First-principles data

Compound & Symmetry & System & Theory & V/N [Å^3/atom] & lab value \\
\hline
InNHCl & Pm, No. 6 & - & HSE06+D3 & 15.5 & - \\
SrY3Ge4 & Pmmn, No. 59 & - & r2SCAN & 24.1 & - \\
NaAlTe2 & Pna2_1, No. 33 & - & r2SCAN+rVV10 & 31.6 & - \\
Ba2V2O7 & P-1, No. 2 & - & r2SCAN & 16.4 & - \\
Ti2TaNbC4 & P2/c, No. 13 & - & r2SCAN & 10.7 & - \\
CaBi7V8O32 & P1, No. 1 & - & r2SCAN & 13.2 & - \\
ordered Sc3In0.5Ga0.5 & P-6m2, No. 187 & - & r2SCAN & 22.1 & - \\
RuSb2 & Pa-3, No. 205 & - & r2SCAN & 22.3 & RuSb2 (Pnnm): volume 21.05 Å³/atom (diffraction) \\
Mo17TcS36 & Amm2, No. 38 & - & HSE06+D3 & 16.6 & - \\
Y3O2 & P6_3/mmc, No. 194 & - & PBEsol & 21.4 & - \\
Mn8Fe8Si15 & P1 & no spin & r2SCAN & 11.1 & - \\
Sc2Te3 & P21/m & - & r2SCAN+rVV10 & 30.0 & Sc2Te3 (Fddd): volume 29.41 Å³/atom (298 K, diffraction) \\
ZrNiAs & Pnma, No. 62 & - & PBEsol & 15.0 & - \\
Sc3MgCu4 & Im-3m, No. 229 & - & r2SCAN & 16.6 & - \\
BaHgTe & P4/nmm, No. 129 & - & r2SCAN+rVV10 & 36.9 & - \\
Ni5Rh2Ga & P4/mmm, No. 123 & - & r2SCAN & 11.9 & - \\
KCu2PaSe4 & C2/m & - & r2SCAN & 25.8 & - \\
PtInSn & P4/nmm & - & r2SCAN & 22.2 & - \\
La2ThScNi4 & Pmm2, No. 25 & - & r2SCAN & 21.0 & - \\
La2CoN2 & I4/mmm, No. 139 & - & r2SCAN & 17.2 & - \\
KNbSe2 & P-6m2 & - & r2SCAN+rVV10 & 22.5 & KNbSe2 (P63/mmc): volume 22.34 Å³/atom (diffraction) \\
Lu2Ge2O7 & P41212 & - & HSE06 & 12.7 & volume 12.57 Å³/atom (diffraction) \\
Rb2CuTaSe4 & Fddd, No. 70 & - & r2SCAN+rVV10 & 30.2 & volume 31.01 Å³/atom (diffraction) \\
ScNb3C4 & Cmmm, No. 65 & - & r2SCAN & 11.4 & - \\